Calculations on a gallium atom occupying a tin lattice site (Ga_Sn) in ordered Sn0.5Si0.5O2 [P2_1] (on 1 of 4 sublattice sites) with revTPSS yield a calculated widest gap near the Fermi level of 2.354 eV and a calculated gap between filled and empty levels of 0.409 eV.
When undoped SiO2 (phase not stated) is measured, the band gap is 9.0 eV (indirect). Calculations on a neutral oxygen vacancy (V_O) (site 2 of 5) in silica [C2] (calculated in a cell of 36 atoms) with RPBE yield a calculated widest gap near the Fermi level of 4.723 eV and a calculated gap between filled and empty levels of 4.723 eV.
Calculations on a sheet of HfSSe (under +2.4% of biaxial strain in its plane) with PBEsol yield a calculated widest gap near the Fermi level of 1.004 eV and a calculated gap between filled and empty levels of 1.004 eV.
In experiments on In0.5Ga0.5N (alloy, wurtzite, P63mc), the band gap is 1.75 eV (film, 295 K, optical absorption). With PBE, we obtain for a neutral indium vacancy (V_In) in ordered In0.5Ga0.5N [Pmc2_1] (calculated in a cell of 32 atoms) a calculated widest gap near the Fermi level of 0.268 eV and a calculated gap between filled and empty levels of 0.153 eV.
When undoped ZrO2 (P21/c) is measured, the band gap is 5.5 eV. With PBE, we obtain for a neutral Zr interstitial in monoclinic ZrO2 [P21/c] (24-atom cell) a calculated widest gap near the Fermi level of 2.495 eV and a calculated gap between filled and empty levels of 0.901 eV.
With HSE06@PBE, we obtain for a neutral molybdenum-on-tungsten antisite (Mo_W) in ordered W0.5Mo0.5O3 [Pm] (calculated in a cell of 32 atoms) a calculated widest gap near the Fermi level of 2.958 eV and a calculated gap between filled and empty levels of 2.958 eV.
With BLYP, we obtain for Hf substituting for Y (site 1 of 2) in Y2TaNbO8 [C2] (1 in 4) a calculated widest gap near the Fermi level of 3.166 eV and a calculated gap between filled and empty levels of 0.058 eV.
Calculations on a sulfur atom occupying a chlorine lattice site (S_Cl) in Cl2CrH12IN4 [C2/m] (on 1 of 4 sublattice sites) with PBEsol yield a calculated widest gap near the Fermi level of 1.048 eV and a calculated gap between filled and empty levels of 0.086 eV.
With HSE06@PBE, we obtain for a neutral germanium-on-silicon antisite (Ge_Si) in GeN2OSi [Cc] (calculated in a cell of 30 atoms) a calculated widest gap near the Fermi level of 5.427 eV and a calculated gap between filled and empty levels of 5.427 eV.
Calculations on ordered Sn0.25Si0.75C [P3m1] ((0001) biaxial strain ε∥ = -1.5%, ordered-cell indexing) with PBE0@PBE yield a calculated widest gap near the Fermi level of 2.376 eV and a calculated gap between filled and empty levels of 2.376 eV.
With PBE, we obtain for a neutral Zr vacancy in tetragonal ZrOS [P4/nmm] (24-atom cell) a calculated widest gap near the Fermi level of 1.441 eV and a calculated gap between filled and empty levels of 0.000 eV.
Experimentally, Mg0.5Zn0.5O (alloy, P63mc) has a band gap of 4.5 eV (film). Calculations on ordered Mg0.5Zn0.5O [P-4m2] with r²SCAN+D3(BJ) yield a calculated widest gap near the Fermi level of 2.549 eV and a calculated gap between filled and empty levels of 2.549 eV.
Calculations on S2SeZn3 [P2_1] with HSE06@PBE yield a calculated widest gap near the Fermi level of 2.923 eV and a calculated gap between filled and empty levels of 2.923 eV.
With PBEsol, we obtain for a cadmium atom occupying an indium lattice site (Cd_In) in F4InNa [R-3m] (on 1 of 4 sublattice sites) a calculated widest gap near the Fermi level of 3.931 eV and a calculated gap between filled and empty levels of 0.136 eV.
Measurements on undoped GaAs0.5Sb0.5 (alloy, F-43m) find a band gap of 0.81 eV. Calculations on a tin atom occupying an arsenic lattice site (Sn_As) (site 3 of 3) in ordered GaAs0.5Sb0.5 [Pmm2] (x_Sn = 16.7%) with r2SCAN yield a calculated widest gap near the Fermi level of 0.286 eV and a calculated gap between filled and empty levels of 0.000 eV.
With PBE, we obtain for Sc4InN5 [C2/m] a calculated widest gap near the Fermi level of 0.730 eV and a calculated gap between filled and empty levels of 0.730 eV.